Calculated properties

[r2SCAN] AgHgInTe3 in Cc: volume = 34.6 Å³ per atom
[r²SCAN+D3(BJ)] PtNb2S6 in C2/m, at 4.5 GPa: volume = 17.7 Å³ per atom
[PBEsol] scandium titanium nitride (Sc2Ti3N4) in P-3m1, +1% biaxial strain in the (0001) plane: volume = 11.1 Å³ per atom
[PET-OMAD-S (machine-learned potential)] In2Au4BiSb in Amm2, +1.6% uniaxial strain along [010]: volume = 21.8 Å³ per atom
[PET-OMat-S (machine-learned potential)] Co2Ge in Pnma: volume = 11.6 Å³ per atom
[MACE-MPA-0 (machine-learned potential)] HgAg2SbTe4 in I-42m: volume = 36.2 Å³ per atom
[PBEsol] TaY2As3O in Immm: volume = 20.7 Å³ per atom
[PBEsol] ScNbMnFe in F-43m: volume = 14.1 Å³ per atom
[HSE06] strontium cadmium hydride (SrCd2H6) in C2/m: volume = 17.6 Å³ per atom
[r2SCAN] GaIn3Te3Se in Cm: volume = 28.0 Å³ per atom
[PBEsol] IrCoAl2 in P4/mmm, +1% biaxial strain in the (001) plane: volume = 12.5 Å³ per atom
[rSCAN] A15 SnNb3 in Pm-3n: volume = 18.6 Å³ per atom; vs lab value: volume 18.64 Å³/atom (diffraction)